Simulation summary

Q: What does HISS give for Zr2N2Se in P63/mmc ((0001) biaxial strain, ε_∥ = +1%, ε_⊥ = 0)?
A: The theoretical E_g (direct) is 2.889 eV, the energy relative to the unstrained structure is 3.903 meV/atom and the mean in-plane normal stress in the tension-positive convention is 4.049 GPa.

Task: estimate the DFT (r2SCAN) result for ordered In0.5Al0.5P0.75Sb0.25 in R3m.
Answer: theoretical E_g (direct) 0.858 eV

Task: estimate the DFT (r2SCAN) result for ordered GaP0.5As0.5 in P3m1.
Answer: theoretical E_g (direct) 1.206 eV
Experimentally, GaP0.5As0.5 (alloy, F-43m) has a smallest direct gap of 2.04 eV (polycrystal, 1e+17 carriers per cm³, 300 K, electroreflectance).

Q: What does hybrid DFT (HSE06) give for RhAgSrH6 in F-43m (keeping the CaAgRhH6 lattice)?
A: The theoretical E_g (direct) is 4.620 eV.

Task: estimate the DD-r2SCANH result for Pb3Ge2Se2Te3 in R3m.
Answer: theoretical E_g (direct) 1.094 eV

Task: estimate the hybrid DFT (HSE06) result for PdV2CaO8 in P-3 (keeping the BaV2PdO8 lattice).
Answer: theoretical E_g (direct) 3.462 eV

Q: What does hybrid DFT (HSE06) give for ordered Mg0.5Zn0.5S in Pna21 (+1% equibiaxial strain in (001))?
A: The theoretical E_g (direct) is 3.916 eV.

Task: estimate the hybrid DFT (HSE06) result for AlInSbBi in Pmm2 ((010) biaxial strain, ε_∥ = -2.4%, ε_⊥ = 0).
Answer: theoretical E_g (direct) 0.422 eV

Task: estimate the hybrid DFT (HSE06) result for TiIn2CaO6 in R3 (at p = 9 GPa).
Answer: theoretical E_g (direct) 4.678 eV

Q: What does DFT-LDA give for Na2Cs2SeIBr in I4mm?
A: The theoretical E_g (direct) is 2.125 eV.

Q: What does sX-LDA give for wurtzite gallium(III) phosphide in P63mc ((11-20) biaxial strain, ε_∥ = +1.5%, ε_⊥ = 0)?
A: The theoretical E_g (direct) is 1.722 eV.
When GaP (P63mc) is measured, the band gap is 2.19 eV (nanostructure, film, 10 K, photoluminescence excitation).

Task: estimate the mBJ result for BeLiN in P21/c.
Answer: theoretical E_g (direct) 4.577 eV

Q: What does DD-r2SCANH give for AuCs2Cl in Cmcm?
A: The theoretical E_g (direct) is 1.860 eV.

Q: What does HSEsol give for BiHgBaK in F-43m?
A: The theoretical E_g (direct) is 1.260 eV.

Q: What does hybrid DFT (HSE06) give for AgZnPO4 in I-4 (-0.8% biaxial strain in the (001) plane)?
A: The theoretical E_g (direct) is 4.348 eV, the energy relative to the unstrained structure is 0.361 meV/atom and the mean in-plane normal stress in the tension-positive convention is -0.496 GPa.

Q: What does DFT (PBEsol) give for In2S3 in R-3c (+1.5% shear strain between [0001] and [1-100])?
A: The theoretical E_g (direct) is 0.684 eV.
As measured, unstrained In2S3 (β, I41/amd) has a smallest direct gap of 2.03 eV (300 K, optical).